{"compound": "rock-salt ScAs", "space_group": "Fm-3m", "system": "neutral Sc vacancy, 32-atom cell", "method": "DFT-r2SCAN", "DOS within ~0.4 eV of EF [states/eV per atom]": 0.218}
{"compound": "SiGe", "space_group": "Amm2", "system": "(010) surface, 13.9 Å film, hydrogen-capped", "method": "DFT-HSE06", "electron affinity [eV]": 3.31}
{"compound": "trigonal ordered Cd₀.₅Zn₀.₅S", "space_group": "P3m1, No. 156", "method": "Stillinger-Weber (force field)", "average volume per atom [Å³/atom]": 22.2}
{"compound": "CoTiO3", "space_group": "R-3", "method": "DFT-PBEsol", "highest spin magnetic moment among all atomic sites [Bohr magnetons]": 2.534, "measured": "ordered moment 3.08 μB (for Co, at 1.5 K, by neutron diffraction, on a powder)"}
{"compound": "orthorhombic SnCSi₁₀", "space_group": "C222, No. 21", "method": "PET-OMAD-S (machine-learned potential)", "heat of formation [eV per atom]": 0.11}
{"compound": "GaInAsSb", "space_group": "P3m1", "system": "Si substituting for As, 1 in 9", "method": "DFT (LDA)", "lattice parameter a [angstrom]": 4.252, "c [angstrom]": 7.027, "average of the 4 shortest interatomic distances from the doping site [angstrom]": 2.495, "volume change per atom [%]": -0.574}
{"compound": "trigonal ordered Ge₀.₂₅Si₀.₇₅(11-20) surface", "space_group": "P3m1, No. 156", "system": "H-passivated thin film, t = 7.7 Å", "method": "MACE-MPA-0 (machine-learned potential)", "surface energy γ relative to the bulk crystal and gas-phase H₂ [J m⁻²]": 0.086}
{"compound": "monoclinic ordered Sn₀.₁₂₅Si₀.₈₇₅C", "space_group": "Cm, No. 8", "method": "LAK", "remark": "doubtful: it includes the strain energy of another functional's geometry", "heat of formation [eV per atom]": -0.09}
{"compound": "tetragonal ordered Ge₀.₅Si₀.₅O₂(100) surface", "space_group": "P-42₁m, No. 113", "system": "thickness t = 8.6 Å", "method": "rigid-ion Morse (force field)", "surface energy per unit area [J m⁻²]": 1.86}
{"compound": "hexagonal BiTeCl", "space_group": "P6₃mc, No. 186", "system": "2D form, thickness of 3 layers", "method": "r2SCAN+D3(BJ)", "cleavage energy Ecl [J m⁻²]": 0.34}
{"compound": "rhombohedral Na₂Li₄InSb(10-10) surface", "space_group": "R-3m, No. 166", "system": "thickness t = 4.2 Å", "method": "DFT-PBEsol", "work function Φ [eV]": 2.56}
{"compound": "trigonal ordered Ga₀.₆₂₅Al₀.₃₇₅N", "space_group": "P3m1, No. 156", "system": "neutral aluminum antisite on the gallium site (AlGa) (site 5 of 5), 48 atoms per supercell", "method": "DFT-r2SCAN", "average nearest-neighbor outward relaxation at the defect site [angstrom]": -0.050, "largest host-atom relaxation distance [angstrom]": 0.057}
{"compound": "PtS2", "space_group": "P-3m1", "system": "sheet, 1 layer", "method": "DFT-PBEsol", "E_vac − E_VBM [eV]": 6.18}
{"compound": "ordered Ta₀.₅Nb₀.₅WS₄", "system": "chlorine on the sulfur site (ClS) (next to 1 Nb, 1 Ta and 1 W) in a sheet, on 1 of 24 sublattice sites", "method": "r2SCAN+SOC", "DOS within ~0.4 eV of EF [states/eV per atom]": 0.340}
{"compound": "scheelite-type PbMoO₄(001) surface", "system": "thickness t = 6.0 Å", "method": "DFT-PBEsol", "E_vac − E_VBM [eV]": 7.08}
{"compound": "YTaO4", "space_group": "I-4m2", "method": "HSE06@PBE", "theoretical E_gap [eV]": 4.33, "measured": "YTaO4 (phase not stated): optical gap 5.0 eV (luminescence excitation spectrum)"}